Calculated properties

## 1T-TiSSe in P3m1, sheet, 3 layers
r2SCAN+SOC results
total density of states (TDOS) at EF: 0.140 states/eV per atom

## SnGe2Se3 in Cm, (010) surface, 8.0 Å film
LDA results
remark: doubtful: it includes the strain energy of another functional's geometry
E_surf: 0.37 J m-2

## LaKCl₄ in R3̄m
GGA-PBE results
a: 5.064 angstrom
c lattice constant: 25.08 angstrom

## FeLiP(100) slab in P4/nmm, 3.6 Å thin film
rSCAN results
remark: doubtful: it includes the strain energy of another functional's geometry
E_surf: 1.69 J m-2

## Zr₂HfN₃(001) slab in Immm, 9.6 Å thin film
GGA-PBEsol results
density of states within about 0.2 eV of the Fermi energy: 0.364 states/eV per atom

## Cd₂AsBr in P3m1
GGA-PBEsol results
a: 4.163 angstrom
c lattice constant: 7.058 angstrom

## Sc₂Ba₃O₆(101) slab in I4/mmm, 12.1 Å thin film
HSE results
calculated minimum direct band gap: 3.950 eV

## AuCu3-type Pd₃La(111) slab, 7.2 Å thin film
GGA-PBEsol results
density of states within about 0.2 eV of the Fermi energy: 0.441 states/eV per atom

## Al₂GaScO₆ in R3, neutral Sc monovacancy, 40 atoms per supercell
GGA-PBEsol results
total magnetization of the cell: 3.001 μB
largest local magnetic moment (spin contribution): 0.378 μB

## zinc blende tin monocarbide(110) slab in F4̄3m, 7.1-Å-thick slab passivated with hydrogen
GGA-PBEsol results
electron affinity χ: 2.47 eV

## diamond cubic Si in Fd-3m, (001) surface, 12.2 Å film, hydrogen-capped
GGA-PBE results
electron affinity χ: 3.88 eV

## Cu₃AsSe₄ in I4̄2m, Sn on the As site, 1-in-4 replacement
GGA-PBE results
remark: doubtful: it includes the strain energy of another functional's geometry
energy of substitution: -1.17 eV

## WSSe in R3m, 2D sheet, 1L nanosheet
PET-OMAD-S+D3(BJ) (machine-learned potential) results
formation energy from the elements: -0.63 eV/atom

## Nb₂AsP(010) slab in Pc, 14.3 Å thin film
HSEsol results
remark: doubtful: the step to a band edge, which was taken from another method's bands, may not hold here
electron affinity χ: 3.94 eV

## WTaB₂ in R3̄m, neutral B monovacancy, 28 atoms per supercell
GGA-PBE results
mean radial shift ⟨Δr⟩ of the defect's first neighbours (negative if inward): 0.052 angstrom
maximum displacement of a host atom from its unrelaxed position: 0.067 angstrom

## LiLu2Pt in Fm-3m
PET-OMAD-S (machine-learned potential) results
formation energy from the elements: -0.77 eV/atom

## Cu₃Ag₂Ni in C2/m
PET-OMat-S (machine-learned potential) results
shear modulus (VRH average): 38.82 GPa
VRH-averaged elastic modulus E: 105.8 GPa
polycrystalline Poisson's ratio ν (Hill average): 0.362
longitudinal sound velocity vl (polycrystalline): 4.360 km s⁻¹
shear sound speed (polycrystalline): 2.027 km s⁻¹
elastic Debye temperature θD: 284.6 K

## AlGa(100) slab in C2/m, 9.5 Å thin film
LDA results
calculated E_gap: 0.00 eV

## SnMn₃ in P6₃/mmc
vdW-DF-C09 results
remark: doubtful: it includes the strain energy of another functional's geometry
formation energy from the elements: 0.19 eV/atom

## ZrHfC₂(101̄0) slab in R3̄m, 4.8 Å thin film
GGA-PBE results
E_surf: 3.87 J m-2

## orthorhombic tridymite (silicon dioxide) in C222₁, (110)-oriented surface, 4.4 Å thin film
MACE-MPA-0+D3(BJ) (machine-learned potential) results
E_surf: 0.69 J m-2
expt.: SiO2 (amorphous): mean surface energy 0.26 J/m² (296 K, total surface energy (enthalpy), heat of solution)

## Mo3CrN4 in P-6m2, Mn substituting for Cr, 1 in 4
GGA-PBE results
remark: doubtful
total magnetization of the cell: 3.243 μB

## rutile GeO2 in P42/mnm, (001) surface, 8.7 Å film
HSE06@PBE results
calculated E_gap: 2.05 eV
expt.: bulk GeO2 (rutile, P42/mnm): band gap 4.6 eV (single crystal, spectroscopic ellipsometry)

## Y4PN3 in Pm-3m
PET-OMat-S (machine-learned potential) results
bulk modulus B: 122 GPa